Compound; Symmetry; Method; Volume [Å³/atom]; experiment
CdSnF6; No. 148; r2SCAN+rVV10; 14.2; volume = 15.06 Å³/atom (diffraction)
Ba3Lu2O5I2; No. 139; r²SCAN; 23.0; -
LaCeN3; No. 63; r²SCAN; 15.2; -
BaBeSiO2F4; No. 4; r²SCAN; 14.2; -